Simulation summary

tetragonal MnFeAl2Sn2 [P-4m2, #115], (001) facet, 12.0 Å thick film / DFT (PBEsol) / magnetic moment 0.3 μB/atom
L10 NiFe, (110) facet, 10.5 Å thick film / DFT (PBE) / magnetic moment 1.7 μB/atom
tetragonal Ru2Fe4Co5Ni [I4/mmm, #139] / DFT (PBEsol) / magnetic moment 1.2 μB/atom
Fe2Co2PtNi [Amm2], (010) surface, 5.5 Å film / DFT (PBEsol) / magnetic moment 1.8 μB/atom
trigonal MgCuZnO3 [P3m1, #156], (11-20) facet, 6.4 Å thick film / DFT (PBEsol) / magnetic moment 0.2 μB/atom
tetragonal VNbO4 [P-42_1m, #113], (100) facet, 9.4 Å thick film / RPBE / magnetic moment 0.3 μB/atom
CoI2, 2D sheet / DFT (PBE) / magnetic moment 1.0 μB/atom
rhombohedral TiOF [R-3m, #166] / DFT (PBE) / magnetic moment 0.3 μB/atom
orthorhombic CoNiSi2 [Pmm2, #25] / DFT (PBE) / magnetic moment 0.1 μB/atom
tetragonal EuAl2Ga2 [I4/mmm, #139] / DFT (PBEsol) / magnetic moment 1.4 μB/atom [expt.: saturation moment per atom = 1.4 μB (tetragonal ordered BaAl4-type, Al on 4d and Ga on 4e, single crystal, 1.8 K, magnetisation isotherms up to 7 T)]
L10 MnGa [P4/mmm] / DFT (LDA) / magnetic moment 1.3 μB/atom
cubic Ni [Fm-3m, #225], (111) facet, 4.1 Å thick film / WC / magnetic moment 0.7 μB/atom
α-TiCl3, 2D sheet, 2L / rev-vdW-DF2 / magnetic moment 0.2 μB/atom
tetragonal CrNbO4 [I-4m2, #119] / DFT (r2SCAN) / magnetic moment 0.5 μB/atom
MnP, thin film exposing the (001) face, film thickness ~9 Å / DFT (PBE) / magnetic moment 0.9 μB/atom
monoclinic MnPd4Zn [P2_1/m, #11], (010) facet, 6.2 Å thick film / DFT (LDA) (remark: not the ground state) / magnetic moment 0.8 μB/atom
NiAg [P-6m2], (11-20) surface, 9.6 Å film / revPBE (remark: doubtful) / magnetic moment 0.2 μB/atom
monoclinic HfVSe4 [P2/m, #10] / PBE+D3(BJ) / magnetic moment 0.2 μB/atom
rhombohedral CoAg [R-3m, #166], (11-20) facet, 6.8 Å thick film / DFT (PBE) / magnetic moment 0.9 μB/atom
awaruite (Ni3Fe), (111) facet, 8.2 Å thick film / vdW-DF-cx / magnetic moment 1.2 μB/atom
Mn2Sb [P4/nmm] / DFT (PBEsol) (remark: not the ground state) / magnetic moment 1.6 μB/atom [expt.: saturation moment per atom = 0.627 μB (0 K, absolute saturation)]
NiPd [R-3m], (11-20) surface, 3.9 Å film / DFT (PBE) / magnetic moment 0.6 μB/atom
Cd, (001) film, about 11 Å thick, with Mn for the outermost Cd / vdW-DF2 / magnetic moment 1.7 μB/atom
monoclinic CoPd [C2/m, #12] / DFT (r2SCAN) / magnetic moment 1.2 μB/atom [expt.: CoPd (phase not stated): saturation moment per atom = 1.16 μB]